{"compound": "monoclinic RbKH₄N₂", "space_group": "Pm", "system": "-1.5% axial strain in the [100] direction", "method": "PET-OMAD-S (machine-learned potential)", "average volume per atom [Å3/atom]": 14}
{"compound": "cubic MnRh₂Ge", "space_group": "Fm3̄m", "system": "at the lattice parameters of MnCo₂Ge", "method": "GGA-PBEsol", "magnetic moment [μ_B/atom]": 1.1, "observed": "unstrained MnRh2Ge (Fm-3m): net moment 1.16 μB/atom"}
{"compound": "SnPtS₂Se₂", "system": "2D form, uniaxial strain of +0.5% in the sheet plane, transverse to the shortest primitive vector", "method": "r²SCAN", "in-plane transverse strain [%]": -0.100}
{"compound": "tetragonal WNb₃", "space_group": "P4/mmm", "system": "+1.6% isotropic strain within the (100) plane", "method": "revPBE", "average volume per atom [Å3/atom]": 18}